When AgBiF4 (Pmn21) is calculated with AM05 (remark: doubtful), the directionally averaged hole effective mass (harmonic mean) is 5.259 m0.
When C14H10N4O4 (P-1) is measured, a = 3.684, b = 7.582, c = 12.451 Å (single crystal, 298 K, single-crystal X-ray diffraction, on the paper's own axes). We ran HSE06+D3 on C₁₄H₁₀N₄O₄ (P1̄) (pressure: 1 GPa) and found that its unit-cell parameter a is 3.606 Å, its b is 7.402 Å, its c-axis lattice parameter is 12.09 Å, its ρ_calc is 1.583 g cm⁻³, its mean distance to the closest neighbouring atom is 1.138 Å and its shortest center-to-vertex distance in the H coordination polyhedron is 1.055 Å.
When BaY₂Se₃ (P3̄m1) (P3m1 configuration, 33% heteroatomic pairs) is calculated with TM, the electronic DOS in a window of about ±0.4 eV centered on the Fermi energy is 0.446 states/eV per atom.
When unstrained CuInS2 (I-42d) is measured, the band gap is 1.56 eV (powder, optical transmission). We ran HSE on CuAu-ordered CuInS2 (P-4m2) (-0.8% biaxial strain in the (001) plane) and found that its theoretical band gap Eg is 1.27 eV.
When stibnite Sb2S3 (Pnma) (+1.5% biaxial strain in the (100) plane) is calculated with r2SCAN+D3(BJ), the distance from S to its farthest first-shell neighbor is 2.690 Å and the strain component in the direction normal to (100) is -1.182 %.
When MgHg₂S₃ (Cc) is calculated with GGA-PBEsol (remark: without LO-TO splitting), the highest-frequency Γ mode without LO–TO splitting is 346 cm-1.
When Ir2Ni (P-3m1) (+1.5% biaxial strain in the (11-20) plane, other dimensions held) is calculated with HSE, the theoretical band gap Eg is 0.00 eV.
We ran MS-PBEl on Li₅CoSeO₂ (P4/mmm) and found that its formation energy is -1.37 eV/atom.
We ran WC on W3Si2 (P4/mbm) (on the lattice of Nb3Si2) and found that its electronic DOS in a window of about ±0.2 eV centered on the Fermi energy is 0.686 states/eV per atom.
We ran GGA-PBEsol on Nb₂Cu (P6₃/mmc) (pressure: 20 GPa) and found that its electronic DOS in a window of about ±0.2 eV centered on the Fermi energy is 0.824 states/eV per atom.
We ran r²SCAN on In₇Te (Fm3̄m) (+1.5% uniaxial deformation along [110]) (remark: doubtful: the k-mesh, or the interpolation on it, may be too coarse) and found that its ρ_calc is 6.927 g cm⁻³, its mean distance to the closest neighbouring atom is 3.392 Å, its shortest center-to-vertex distance in the In coordination polyhedron is 3.392 Å, its distance from In to its farthest first-shell neighbor is 3.451 Å and its average lateral strain is -0.536 %.
We ran EAM (force field) on Ta₇Pt₆ (R3̄m) (ε = -1.5% along [112̄0], all other strain components zero) and found that its total energy per atom referenced to zero strain is 3.080 meV/atom and its axial stress under uniaxial loading (tensile positive) is -3.816 GPa.